DFT results

crystal, space group, case, theory, result, measured
dhcp Pd, -, -, GGA-PBEsol, mass density 12.09 g/cc; mean nearest-neighbour (NN) spacing 2.735 Å; unit cell dimension a 2.735 Å; lattice parameter c 9.025 Å; mean distance between the palladium site and the 12 closest atoms 2.745 Å, Pd (Fm-3m): density 12 g/cm³ (at STP)
Rb2S3, Cmc21, +1% biaxial strain in the (100) plane, DFT-LDA, calculated smallest direct gap 1.239 eV, -
Al2AsBi, "P3m1, #156", keeping the Al2AsSb lattice, PET-OMat-S (machine-learned potential), lowest ω_opt(Γ) (< 0 if imaginary) 42.71 cm-1, -
HgPbS2, "P-6m2, #187", -, HSE06 hybrid DFT, calculated E_gap 0.00 eV, -
ordered Mg0.5Zn0.5Cl2, "Cmmm, #65", -, PBEsol+D3(BJ), formation enthalpy -1.58 eV per atom, -
ordered MgSe0.75Te0.25, "Cm, #8", -, GGA-PBEsol, formation enthalpy -1.11 eV per atom, -
ordered In2.5Ga0.5AlN3Sb, "Pm, #6", -, PET-MAD-S 1.6 (machine-learned potential), volume 17.1 Å3/atom, -
BSbGaAl2As5, R3m, -, GGA-PBEsol, mass density 4.666 g/cc; mean nearest-neighbour (NN) spacing 2.367 Å; unit cell dimension a 3.833 Å; lattice parameter c 52.95 Å; mean distance between the antimony site and the 4 closest atoms 2.817 Å, -
FePtPd6, "P4/mmm, #123", -, SevenNet-l3i5 (machine-learned potential), formation enthalpy -0.01 eV per atom, -
MgCdTe2, R3m, -2% biaxial strain in the (0001) plane, PET-OMat-S (machine-learned potential), volume 34.6 Å3/atom, -
MoPAs, "Cmc2_1, #36", +2.4% [100] uniaxial strain, PET-OMAD-S (machine-learned potential), "strain energy per atom 4.665 meV per atom; uniaxial stress (+ tensile, − compressive) 4.135 GPa", -
Ba2ZrPbO6, "P4/mmm, #123", -, MACE-MPA-0 (machine-learned potential), volume 15.9 Å3/atom, -
CaPbSn2O6, "Amm2, #38", -, GGA-PBE, mass density 6.922 g/cc; mean nearest-neighbour (NN) spacing 2.106 Å; unit cell dimension a 8.176 Å; unit-cell parameter b 5.788 Å; lattice parameter c 5.888 Å; mean distance between the calcium site and the 12 closest atoms 2.889 Å, -
CsMnCl3, "R3m, #160", -, SevenNet-0 (machine-learned potential), volume 29.2 Å3/atom, volume 28.11 Å³/atom (diffraction)
3C-SiC, F-43m, -, PBE0, calculated E_gap 3.06 eV, "band gap 2.2 eV (3C, 298 K)"
ZnTe, "P6_3/mmc, #194", -, GGA-PBE, volume 24.2 Å3/atom, ZnTe (F-43m): volume 28.22 Å³/atom (diffraction)